formula & symmetry & system & functional & remark & result & observed \\
\hline
AcTlSi(001) & Imma, no. 74 & - & r2SCAN meta-GGA & perhaps lowered by a distortion & surface energy 0.63 J/m² & - \\
HfSnGeO6 & P312 & - & r2SCAN meta-GGA & - & density 7.68 g/cm³; energy above competing phases 90 meV/atom; cohesive energy 5.81 eV/atom & - \\
KBaCaPt & P3m1, no. 156 & - & r2SCAN meta-GGA & - & formation energy -0.49 eV per atom & - \\
NaCu$_{5}$S$_{3}$ & P6$_{3}$22, no. 182 & - & r2SCAN meta-GGA & - & density 5.01 g/cm³; energy above competing phases -15 meV/atom; cohesive energy 3.71 eV/atom; states at Fermi level 0.06 per eV per atom & - \\
β-MgMoO4 & C2/m & - & r2SCAN meta-GGA & - & electron self-trapping energy 0.89 eV; depth of the self-trapped electron's level 2.02 eV; depth of the level of an electron self-trapped on Mo 2.02 eV & - \\
CsBa$_{2}$Sn$_{6}$(10$\bar{1}$3) & P$\bar{3}$m1, no. 164 & - & DFT (PBE) & - & surface energy 0.35 J/m² & - \\
Pt–Rh–Pt(111) under −1.3% strain at 150 °C & - & - & RPBE energies in a Boltzmann average over cells with 0 to 3 CO & - & CO coverage 0.25 ML & - \\
YRe$_{2}$BC & Cmcm, no. 63 & - & r2SCAN meta-GGA & - & formation energy -0.45 eV per atom & - \\
Ba$_{4}$Cu$_{2}$O$_{7}$ & C2/m, no. 12 & - & r2SCAN meta-GGA & - & formation energy -2.05 eV per atom & - \\
CaSO4 & I-4 & - & r2SCAN meta-GGA & - & magnetic moment 0.00 μB per atom & - \\
TiC on 2.1 nm HfO2 and 0.7 nm SiO2, oxygen plane with 3 vacant, contact plane with 4 vacant, second plane with 2 N & - & - & VASP (PBE) & - & threshold voltage 0.751 V; log10 of the gate leakage -8.70 A/cm²; channel charge 0.0819 10¹²/cm²; effective work function 4.96 eV & - \\
YAuSb & F-43m & - & r2SCAN meta-GGA & - & magnetic moment 0.00 μB per atom & - \\
4-fold vacancy in polar HfO$_{2}$ (Δμ(O) = −4.13 eV) & - & - & HSE06 hybrid DFT & Fermi level 2 eV below the conduction edge & formation energy 2.21 eV & - \\
Tl3TaSe4 & I-43m & - & r2SCAN meta-GGA & - & volume 31.7 Å³ per atom & - \\
thallium oxychloride (TlOCl) & P4/nmm, no. 129 & - & r2SCAN+rVV10 & - & density 8.37 g/cm³; energy above competing phases 71 meV/atom; cohesive energy 2.99 eV/atom; states at Fermi level 0.07 per eV per atom & - \\
Ba$_{4}$Bi$_{2}$Te & I$\bar{4}$2d, no. 122 & - & r2SCAN+rVV10 & - & formation energy -1.49 eV per atom & - \\
Ta3WB4 & Amm2 & (001) surface & r2SCAN meta-GGA & - & barrier to splitting adsorbed H2O in r2SCAN 0.80 eV; barrier to splitting gaseous H2O in r2SCAN 0.07 eV; energy of H2O's fragments side by side in r2SCAN -0.94 eV; adsorption energy of whole H2O in r2SCAN -0.73 eV; transition-state energy for splitting H2O in r2SCAN 0.07 eV & - \\
lithium orthovanadate (Li$_{3}$VO$_{4}$) & Pmn2$_{1}$, no. 31 & - & r2SCAN meta-GGA & - & electron self-trapping energy 0.94 eV; depth of the self-trapped electron's level 1.97 eV; depth of the level of an electron self-trapped on V 1.97 eV & - \\
RbTa(BO$_{3}$)$_{2}$ & R$\bar{3}$, no. 148 & - & PET-OMat, on slabs that it relaxed and DFT didn't & - & mean surface energy of the equilibrium shape, from slabs that a learned potential alone relaxed 0.51 J/m²; share of the equilibrium shape on its main form of face, from slabs that a learned potential alone relaxed 52 %; flatness of the equilibrium shape, from slabs that a learned potential alone relaxed 3.33; elongation of the equilibrium shape, from slabs that a learned potential alone relaxed 1; sphericity of the equilibrium shape, from slabs that a learned potential alone relaxed 0.73 & - \\
LiGeBO$_{4}$ & I$\bar{4}$, no. 82 & - & r2SCAN+rVV10 & - & formation energy -2.30 eV per atom & - \\
BeGaAlTe$_{4}$(102) & I$\bar{4}$, no. 82 & - & r2SCAN+rVV10 & - & surface energy 0.56 J/m² & - \\
cubic Cs2NaAlCl6 & #225 & - & HSE06 hybrid DFT & - & calculated least direct gap 5.59 eV & - \\
rock-salt lithium chloride & - & - & r2SCAN meta-GGA & - & volume 16.8 Å³ per atom & volume 17.00 Å³/atom (diffraction) \\
lithium zinc thiophosphate (LiZnPS$_{4}$) & I$\bar{4}$, no. 82 & - & r2SCAN meta-GGA & - & density 2.57 g/cm³; energy above competing phases -11 meV/atom; cohesive energy 3.40 eV/atom & - \\
lithium peroxide (LiO) & Fm$\bar{3}$m, no. 225 & (311) surface & DFT (PBE) & - & work function 5.68 eV & - \\
magnesium-doped CuAlO$_{2}$ containing 50 mol% CuGaO$_{2}$, with a dopant concentration of 10^19.9 cm⁻³, after growth in 10^−2 bar of hydrogen at 1100 °C, copper share 1 and anion share 0.6 followed by annealing at 600 °C & - & - & our DFT code (r2SCAN) & hydrogen from H2 or its compound with the anion, whichever gives it the lower chemical potential & log10 of the holes per cm³ 19.72; acceptor level 0.497 eV; log10 of the compensating charge per cm³ 14.68 & - \\
palladium deposited at 5 monolayers per second on the (100) face of palladium at 560 K and −2% strain & - & - & VASP (PBE) & - & terrace barrier 0.698 eV; log10 of the islands per cm² 12.30; seed left bare at 1 ML 20.9 %; atoms swapped into the seed 0.0 % & - \\
beryllium-doped AlSb with a dopant concentration of 10^20.5 cm⁻³, grown at 900 °C and anion share 0.7 & - & - & our DFT code (r2SCAN) & - & log10 of the holes per cm³ 20.50; acceptor level 0.0293 eV; supersaturation 0.213 eV & - \\
BaCu$_{2}$ & Fd$\bar{3}$m, no. 227 & - & DFT (PBE) & - & magnetic moment 0.00 μB per atom & - \\
DyPdSi & Pnma & - & r2SCAN meta-GGA & 4f moments left out & magnetic moment 0.00 μB per atom & - \\
solid solution of 20 mol% CuBr in CuI, Li-doped at a level of 10^16.5 cm⁻³, after growth at 350 °C with anion share 1 & - & - & VASP (PBEsol with hybrid band edges) & - & log10 of the holes per cm³ 19.19; acceptor level 0.167 eV; log10 of the compensating charge per cm³ 18.25 & - \\
LaIrZnGeSb & P4/nmm & (112) surface & r2SCAN meta-GGA & - & surface energy 0.90 J/m² & - \\